First-principles data

Measurements on Y2NiMnO6 (P21/c) find a saturation moment per atom of 0.485 μB (polycrystal, magnetisation at 5 K and 5 T). At the DFT-PBE level, Y2NiMnO6 (P-6m2) shows a net magnetic moment of 0.38 μB per atom. At the DFT-PBEsol level, Co3Ni4Cu3 (P3m1) (+2% biaxial strain in the (0001) plane) shows a net magnetic moment of 0.70 μB per atom.